First-principles data

Zr2NSe (P4/mmm) was studied in optB88-vdW, where its cell volume per atom equals 16.9 A^3/atom.
Within PET-OMat-S (machine-learned potential), ZrGeO4 (I-4m2, no. 119) (at 6 GPa) is found to have a cell volume per atom of 12.4 A^3/atom. As measured, ZrGeO4 (I41/a) at ambient pressure has a volume of 10.41 Å³/atom (diffraction).
SnGeS2Se2 (P2/m, no. 10) was studied in PBE+D3(BJ), where its cell volume per atom equals 22.7 A^3/atom.
Within DFT-PBEsol, Ag3Cu2NiSn2 (Pm) (+3% biaxial strain in the (001) plane) is found to have a cell volume per atom of 16.3 A^3/atom.
NiCu2 (Fm-3m, no. 225) was studied in SevenNet-0 (machine-learned potential), where its cell volume per atom equals 14.0 A^3/atom.
Cr2HF (P-4m2, no. 115) (at 3 GPa) was studied in DFT-PBE (remark: not the ground state), where its cell volume per atom equals 9.7 A^3/atom.
Cr3SnO8 (C2/m, no. 12) (+1.5% biaxial strain in the (001) plane) was studied in MACE-MPA-0 (machine-learned potential), where its cell volume per atom equals 10.8 A^3/atom.
Within SevenNet-0+D3(BJ) (machine-learned potential), MoSSe (P-6m2) (-0.75% biaxial strain in the (0001) plane) is found to have a cell volume per atom of 18.4 A^3/atom.
KCuH3 (I4/mcm, no. 140) was studied in DFT-r2SCAN, where its cell volume per atom equals 11.7 A^3/atom.
Within DFT-PBEsol, TiPtSi (Pnma, no. 62) is found to have a cell volume per atom of 14.5 A^3/atom.
Within DFT-PBEsol, Cr3PtN (Pm-3m) (+3.6% biaxial strain in the (111) plane) (remark: doubtful) is found to have a cell volume per atom of 11.4 A^3/atom.
Within DFT-PBEsol, rock-salt ZrN (Fm-3m, no. 225) is found to have a cell volume per atom of 11.8 A^3/atom. In the lab, it shows a volume of 11.99 Å³/atom (diffraction).
SrCaCu2Se4 (P4/mmm, no. 123) was studied in DFT-PBE, where its cell volume per atom equals 24.4 A^3/atom.
wurtzite-derived ZnSiN2 was studied in CHGNet 0.3.0 (machine-learned potential), where its cell volume per atom equals 10.6 A^3/atom.
rutile SnO2 (+1.5% uniaxial strain along [001]) was studied in DFT-PBE, where its cell volume per atom equals 12.6 A^3/atom. Experimentally, unstrained SnO2 (P42/mnm) has a volume of 11.91 Å³/atom (diffraction).
BaSrHfTiO6 (F-43m, no. 216) (at 5 GPa) was studied in SevenNet-0 (machine-learned potential), where its cell volume per atom equals 13.2 A^3/atom.
ZrMoCoSi2 (I-4m2, no. 119) was studied in DFT-PBEsol, where its cell volume per atom equals 14.9 A^3/atom.
GeSi2O6 (C2, no. 5) (+1.2% uniaxial strain along [100]) was studied in DFT-PBE, where its cell volume per atom equals 13.8 A^3/atom.
RuAl2 (I4/mmm, no. 139) was studied in DFT-PBE, where its cell volume per atom equals 14.1 A^3/atom.
Within DFT-PBE, InScN2 (I-42d, no. 122) is found to have a cell volume per atom of 15.5 A^3/atom.
Ba3Cr2O7 (Cmce) was studied in PBE+U, where its cell volume per atom equals 14.1 A^3/atom.
Sn2HfTiO6 (Fm-3m, no. 225) was studied in PET-OMAD-S (machine-learned potential), where its cell volume per atom equals 12.7 A^3/atom.
Within DFT (LDA), face-centered cubic Sb is found to have a cell volume per atom of 26.4 A^3/atom. As measured, Sb (Fm-3m) has a volume of 24.49 Å³/atom (diffraction).
YMn3Ta3Ge6 (P6mm, no. 183) was studied in DFT-r2SCAN (remark: doubtful), where its cell volume per atom equals 17.3 A^3/atom.